Compound  Space group  System  Theory  Remark  Result  expt.
fluorite-type nickel disilicide  -  -1% (001) biaxial strain  DFT-PBEsol  -  density 4.873 g/cc; average distance from each atom to its closest neighbor 2.334 Å; shortest Si–X distance (X in the first shell) 2.334 Å; maximum distance from Si to its first-shell neighbors 2.334 Å; lattice strain Δd/d0 of the (001) planes 1.447 %  unstrained NiSi2 (Fm-3m): density 4.83 g/cm³
monoclinic ordered In0.4Ga0.6P  No. 5  -  DFT-r2SCAN  -  direction-averaged hole mass mh (harmonic mean) 0.214 m_0  -
Na2PtO2  Immm  -  TPSS  doubtful  direction-averaged hole mass mh (harmonic mean) 2.342 m_0  -
trigonal Zn3Cd3SSe5  No. 156  -  Stillinger-Weber (force field)  -  shear modulus (VRH average) 32.77 GPa; Young's modulus (Voigt–Reuss–Hill average) 84.09 GPa; stiffness matrix element C11 114.2 GPa; stiffness matrix element C12 45.30 GPa; stiffness matrix element C13 38.11 GPa; stiffness matrix element C33 110.5 GPa  -
hexagonal molybdenum phosphide  -  +2.4% (0001) biaxial strain  DFT-PBE  -  density of electronic states g(E) within roughly 0.2 eV on either side of the Fermi level 0.479 states/eV per atom; mean Fermi speed 5.294 10⁵ m/s; total energy per atom referenced to zero strain 18.20 meV per atom; mean in-plane stress σ∥ (positive = tensile) 8.190 GPa  -
cubic boron nitride  No. 216  +1.5% (111) biaxial strain  DFT-PBE  -  total energy per atom referenced to zero strain 8.141 meV per atom; mean in-plane stress σ∥ (positive = tensile) 14.43 GPa  -
orthorhombic VMo2WS8  No. 25  -  PBE+D3(BJ)  -  a 3.149 Å; lattice constant b 11.87 Å; c lattice constant 5.461 Å; density 5.557 g/cc; average distance from each atom to its closest neighbor 2.375 Å; shortest V–X distance (X in the first shell) 2.338 Å  -
hexagonal silver iodate  No. 173  -  DFT-PBEsol  -  direction-averaged hole mass mh (harmonic mean) 2.721 m_0  -
cubic NiHfSi  No. 216  -  DFT-PBE  -  computed minimum vertical band gap 1.186 eV  -
PbSiAs2  R3m  at 3 GPa  r2SCAN+D3(BJ)  -  a 3.798 Å; c lattice constant 25.27 Å; density 6.080 g/cc; average distance from each atom to its closest neighbor 2.416 Å; shortest As–X distance (X in the first shell) 2.278 Å; maximum distance from As to its first-shell neighbors 2.415 Å  -
orthorhombic GeSi2O6  No. 21  pressurized to 3 GPa  rigid-ion Morse (force field)  -  volume 15 Å^3/atom  -
trigonal ordered In0.25Ga0.75P0.75As0.25  No. 156  -  DFT-PBEsol  -  shear modulus (VRH average) 43.00 GPa; Young's modulus (Voigt–Reuss–Hill average) 108.2 GPa; stiffness matrix element C11 135.7 GPa; stiffness matrix element C12 48.42 GPa; stiffness matrix element C13 34.72 GPa  -
Pd4Au3Ag2Cd3  P-3m1  on the lattice of Pd4Au3Ag2In3  DFT-r2SCAN  -  average distance from each atom to its closest neighbor 2.789 Å; average distance from the Cd site to its first coordination shell 2.969 Å  -
rhombohedral InGaAsN  No. 160  -  PET-OMAD-S (machine-learned potential)  -  volume 19 Å^3/atom  -
cubic Co2Hf  No. 227  pressurized to 6 GPa  PW91  -  computed electronic band gap 0.0 eV  -
monoclinic SnZrS2Se2  No. 8  -  PBE+D3(BJ)  -  volume 24 Å^3/atom  -
Li2SnF6  P-31m  -  GW (G0W0@PBE)  -  computed minimum vertical band gap 9.179 eV  -
GeTiSe4  Cmmm  -  DFT-PBE  -  density of electronic states g(E) within roughly 0.2 eV on either side of the Fermi level 0.424 states/eV per atom  -
InAl2N3  P63mc  +2.25% shear strain between [1-100] and [0001]  DFT-PBEsol  -  total energy per atom referenced to zero strain 1.354 meV per atom; shear stress component 1.595 GPa  -
fluorite-type cobalt disilicide  No. 225  -1% (001) biaxial strain  revPBE  -  volume 13 Å^3/atom  unstrained CoSi2 (Fm-3m): volume 12.87 Å³/atom (diffraction)
W3S5Se  Cm  -  r2SCAN+D3(BJ)-ATM  doubtful  average high-frequency dielectric constant 10.78; n_avg (long-wavelength limit, mean over directions) 3.283  -
cubic ZnBa2SO6  No. 225  -  DFT-PBE  -  wavenumber of the lowest-lying optical phonon at the Brillouin zone centre (negative if imaginary) -71.96 1/cm  -
PdNiGe2  P21/m  -  vdW-DF-cx  -  density of electronic states g(E) within roughly 0.2 eV on either side of the Fermi level 0.354 states/eV per atom  -
tetragonal MnLaLiO4  No. 129  -  PBE+U  -  a 3.786 Å; c lattice constant 11.73 Å  -